With PBEsol, we obtain for LiScZr2 (Pmm2) (at 6 GPa) a lattice constant a of 3.049 Å, a lattice constant b of 5.189 Å, a lattice constant c of 4.945 Å, a density of 4.973 g/cm³, a mean distance to the nearest neighbour of 2.879 Å and a mean distance from the Sc site to its 12 nearest neighbours of 3.041 Å. With MACE-MPA-0 (machine-learned potential), we obtain for high quartz (silicon(IV) oxide) (biaxially strained by +3% in the (101̄0) plane) a volume of 14.4 Å³ per atom. In experiments on unstrained SiO2 (P6222), the volume is 13.23 Å³/atom (diffraction). Calculations on orthorhombic Al1 Au1 Se1 Te1 (Pmm2) (under 4 GPa) with PBEsol+D3(BJ) yield a calculated band gap of 0.00 eV. Calculations on trigonal ordered Sn₂.₅Ge₀.₅C₂ (P3m1) with optB88-vdW (remark: doubtful) yield a density of states within about 0.2 eV of the Fermi level of 0.247 states/eV per atom. Calculations on trigonal Al3 As2 P1 (P3m1) with mBJ yield a mean electron mass of 0.36 electron masses. Calculations on Sc6AlInN8 (P2/m) (+1% uniaxial strain along [010]) with PBE yield a volume of 11.4 Å³ per atom. With PBEsol, we obtain for Pb2STe (P3m1) a lattice constant a of 4.265 Å, a lattice constant c of 7.595 Å, a density of 7.968 g/cm³, a mean distance to the nearest neighbour of 3.030 Å and a shortest distance from Pb to another atom of 2.942 Å. With r2SCAN, we obtain for wurtzite CdTe (P63mc) a hole mass (harmonic mean over directions) of 0.253 m_e. Measurements on CdTe (zincblende, F-43m) find a hole mass of 0.66 m_e.